monoclinic YNbO₄ (#14) (-1.5% equibiaxial strain in (100)) was studied in HSE06@PBE, where its calculated band-gap energy equals 4.19 eV. As measured, unstrained YNbO4 (monoclinic fergusonite, C2/c) has a band gap of 4.55 eV (powder, UV-vis diffuse reflectance).

Within revPBE, Sn3SiO8 (R-3) is found to have a calculated band-gap energy of 1.41 eV.

BaSnZr2O6 (Pmm2) (-0.5% biaxial strain in the (001) plane) was studied in PBE0@PBE, where its calculated band-gap energy equals 4.87 eV.

Within PBE0, tetragonal AlVO₄ (#113) (under an applied pressure of 4 GPa) is found to have a calculated band-gap energy of 2.79 eV.

orthorhombic W₂MoO₉ (#65) (+1% equibiaxial strain in (010)) was studied in PBE, where its calculated band-gap energy equals 0.24 eV.

orthorhombic ordered Na₀.₅Li₀.₅AlO₂ (#20) was studied in HSE06@PBE, where its calculated band-gap energy equals 5.83 eV.

Within PBE, double perovskite Sr₂MgWO₆ (#87) (under uniaxial strain of +1% in the [001] direction) is found to have a calculated band-gap energy of 3.15 eV. In the lab, unstrained Sr2MgWO6 (I4/m) shows an optical gap of 3.6 eV (at room temperature, from the onset of optical absorption).

hexagonal ordered AlTe₀.₅Se₀.₅ (#187) (sheared by +1.5% between the [112̄0] and [0001] axes) was studied in PBE+D3(BJ), where its calculated band-gap energy equals 0.83 eV.

tetragonal ordered Hf₀.₂₅Zr₀.₂₅Ti₀.₅O₂ (#119) (cell parameters taken from HfZrSi₂O₈) was studied in PBEsol, where its calculated band-gap energy equals 3.97 eV.

ZrTiO4 (P-4m2) was studied in HSE06, where its calculated band-gap energy equals 4.07 eV. When ZrTiO4 (alloy, Pbcn) is measured, the band gap is 3.65 eV (diffuse reflectance at room temperature).

Within HSE06@PBE, LiNbO3-type ZnGeO3 (R3c) is found to have a calculated band-gap energy of 3.49 eV.

Within PBEsol, cubic Nb₃Pb (#221) is found to have a calculated band-gap energy of 0.00 eV. Measurements on Nb3Pb (A15, Pm-3n) find a band gap of 0 eV (a metal, no gap).

tetragonal Hf₃NbO₈ (#115) (under an applied pressure of 6 GPa) was studied in PBEsol, where its calculated band-gap energy equals 0.00 eV.

Within SCAN, tetragonal GaBi (#123) (remark: doubtful: it relaxed to a cell whose proportions differ from the given one's by over 8%) is found to have a calculated band-gap energy of 0.00 eV.

Within PBE, monoclinic Li₃AuB₄C₄ (#10) (cell parameters taken from Li₃AgB₄C₄) is found to have a calculated band-gap energy of 0.00 eV.

A free-standing 2D crystal of HfSnS₄ (cell parameters taken from TiSnS₄) was studied in PBE, where its calculated band-gap energy equals 0.16 eV.

brownmillerite Ba₂In₂O₅ (under uniaxial strain of -2% in the [100] direction) was studied in HSE06@PBE, where its calculated band-gap energy equals 2.37 eV. When Ba2In2O5 (Ima2) is measured, the optical gap is 2.94 eV (at an unstated temperature, by diffuse reflectance spectroscopy, on a polycrystal).

ZnO (F-43m) (-4.5% biaxial strain in the (110) plane) was studied in PBE0@PBE, where its calculated band-gap energy equals 3.13 eV. When unstrained ZnO (zinc blende, F-43m) is measured, the band gap is 3.27 eV.

Within HSE06@PBE, trigonal Cd₂ZnI₆ (#164) is found to have a calculated band-gap energy of 2.56 eV.

monoclinic ordered Sn₀.₁₂₅Si₀.₈₇₅ (#6) ((001) biaxial strain, ε∥ = +1%, ε⊥ = 0) was studied in PBEsol, where its calculated band-gap energy equals 0.00 eV.

monoclinic HfTaC₂ (#8) (-3% equibiaxial strain in (001)) was studied in LDA, where its calculated band-gap energy equals 0.00 eV.

Within revPBE, a free-standing 2D crystal of ordered W₀.₅Mo₀.₅S₂ is found to have a calculated band-gap energy of 1.63 eV.

Within r2SCAN+rVV10+SOC, Ga2AlN3 (Imm2) is found to have a calculated band-gap energy of 2.96 eV. As measured, Ga2AlN3 (alloy, P63mc) has a band gap of 4.09 eV (film, photoluminescence peak).

monoclinic Cr₂F₅ (#15) (ferromagnetic (110) planes stacked antiferromagnetically) was studied in HSE03, where its calculated band-gap energy equals 2.42 eV.

Hf2SiN4 (Imma) was studied in PBE, where its calculated band-gap energy equals 1.05 eV.

Within HSE06@PBE, high quartz (SiO₂) is found to have a calculated band-gap energy of 7.45 eV. Experimentally, SiO2 (amorphous) has a band gap of 8.9 eV (approximate).

wurtzite ZnS (#186) (under uniaxial strain of -3.6% in the [112̄0] direction) was studied in GW (G₀W₀@PBE), where its calculated band-gap energy equals 3.30 eV. In the lab, unstrained ZnS (2H, P63mc) shows a band gap of 3.91 eV (2 K, gap at Gamma).

hexagonal Cs₃Sb (#194) was studied in PBE (remark: doubtful: the gap is so narrow that the bands may be crossed or inverted), where its calculated band-gap energy equals 0.08 eV. Experiment gives Cs3Sb (alloy, Fd-3m) a band gap of 1.6 eV (300 K).

cubic WO₃ (#221) (-3% strain along the [110] axis, no transverse cell relaxation) was studied in r²SCAN, where its calculated band-gap energy equals 0.62 eV. As measured, unstrained WO3 (phase not stated) has a band gap of 2.7 eV (indirect, approximate).

Within HSE06@PBE, orthorhombic ordered GeZr₀.₅Hf₀.₅O₃ (#25) is found to have a calculated band-gap energy of 2.39 eV.

Within LDA, rhombohedral SbI3 (R-3) (+3% biaxial strain in the (0001) plane, other dimensions held) is found to have a calculated band-gap energy of 1.91 eV. In the lab, unstrained SbI3 (R-3) shows a band gap of 2.3 eV.

Within PBEsol, Na2HCl (R-3m) is found to have a calculated band-gap energy of 3.88 eV.